Simulation summary

CuGaBr4, isolated sheet, in-plane εxx = εyy = +4%
functional: HSE
calculated E_gap: 1.84 eV

monoclinic HfMo2N3 (C2/m), uniaxial [010] strain of +1.6%
functional: optB86b-vdW
calculated E_gap: 0.00 eV

MgZnSe2 (P3m1), P3m1 order with 12% unlike pairs
functional: HSE06@PBE
calculated E_gap: 2.78 eV

SnS (Fm-3m), on the lattice of PbS
functional: LDA (VWN)+SOC
remark: doubtful: the gap is so narrow that the bands may be crossed or inverted
calculated E_gap: 0.11 eV
experimental value: unstrained SnS (orthorhombic, Pnma): band gap 1.08 eV

hexagonal zinc sulfide (P6_3mc), (11-20) biaxial strain, ε = +1.6%
functional: vdW-DF-C09
calculated E_gap: 2.18 eV
experimental value: unstrained ZnS (phase not stated): band gap 3.7 eV (0 K)

orthorhombic ordered In0.75Ga0.25Te0.875S0.125 (Amm2), P = 1 GPa
functional: TPSS
calculated E_gap: 0.00 eV

WN (Fm-3m)
functional: r²SCAN
calculated E_gap: 0.00 eV

hexagonal W3PtS8 (P-6m2)
functional: LDA
calculated E_gap: 0.00 eV

CuAu-ordered GaP0.5As0.5 (P-4m2)
functional: GW (G0W0 from LDA)
calculated E_gap: 1.60 eV
experimental value: GaP0.5As0.5 (alloy, F-43m): band gap 2.0 eV (300 K)

chalcopyrite CuBSe2 (I-42d)
functional: RPBE
calculated E_gap: 1.53 eV

LaAgSb2 (P4/nmm), +2.4% biaxial strain in the (100) plane
functional: SCAN
calculated E_gap: 0.00 eV
experimental value: unstrained LaAgSb2 (P4/nmm): band gap 0 eV (a metal, no gap)

rhombohedral ordered Zr0.75Ti0.25Zn2 (R3m)
functional: LDA
calculated E_gap: 0.00 eV